Computed values

Cs2HgCl in Cmcm; BEEF-vdW; formation energy -1.15 eV/atom
Ti3FeAl4 in P4/mmm, keeping the Mn3FeAl4 lattice; LDA (VWN); electronic DOS in a window of about ±0.2 eV centered on the Fermi energy 0.853 states/eV per atom
Ta5Si in R-3m; HISS; atomic volume 17.7 Å³ per atom
CdSnF6 in Fm-3m, pressurized to 16 GPa; rSCAN; atomic volume 15.9 Å³ per atom; vs observed: CdSnF6 (R-3) at ambient pressure: volume = 15.06 Å³/atom (diffraction)
Hg3Zn2Te5 in I-4m2, +2.4% uniaxial strain along [001]; PET-OMAD-S+D3(BJ) (machine-learned potential); elastic strain energy 1.258 meV atom⁻¹; σ (uniaxial, tension positive) 0.560 GPa
AgAuNi10 in C2/m; LDA; total magnetic moment per atom 0.44 μ_B/atom
Hg2Zn3S2Te3 in R3m; r2SCAN+SOC (remark: doubtful: it includes the strain energy of another functional's geometry); formation energy -0.45 eV/atom
CaGaAsO in P63mc; PBEsol; hole conductivity effective mass (directional harmonic mean) 0.210 m0; arithmetic mean of the Voigt and Reuss shear moduli 37.80 GPa; VRH Young's modulus 95.55 GPa; c11 142.2 GPa; c12 51.52 GPa
TiAg2Al in Fm-3m; PBEsol; c44 81.84 GPa; Voigt-Reuss-Hill Poisson ratio ν_VRH 0.385
1T-PdTe2; r²SCAN; wavenumber of the lowest-lying optical phonon at the Brillouin zone centre (negative if imaginary) 76.49 cm-1
NbCoPdSi2 in I-4m2; PET-OMat-S (machine-learned potential); c44 60.96 GPa; Voigt-Reuss-Hill Poisson ratio ν_VRH 0.323; v_L (polycrystal) 6.165 km/s; S-wave velocity of the polycrystalline material 3.151 km/s; elastic Debye temperature θ_D 434.9 K
alpha-quartz SiO2 in P3221, +2% biaxial strain in the (0001) plane, other dimensions held; r²SCAN; mean nearest-neighbor separation 1.614 angstrom; smallest first-neighbour distance of oxygen 1.614 angstrom; d_max from O to its first coordination shell 1.616 angstrom